DFT results

At the vdW-DF2 level, CuInSc (10-10) in No. 189 (12.7 Å thick film) shows a density of states within about 0.2 eV of the Fermi level of 0.705 states/eV per atom.

At the HSE level, InTeZr in No. 139 shows a calculated band gap of 0.0 eV.

At the r²SCAN level, half-Heusler NiSbTm shows a volume of 21 Å³/atom. Measurements on NiSbTm (F-43m) find a volume of 20.26 Å³/atom (diffraction).

At the r²SCAN level, Al substituting for Zn (next to 4 Au, 4 Ir and 6 Zn) in Ir2AuZn3 in P4/mmm (1 in 12) shows a lattice constant a of 3.091 Å, a lattice constant c of 8.896 Å, a mean distance from the doped site to its 14 nearest neighbours of 2.826 Å and a change in volume per atom of 0.100 %.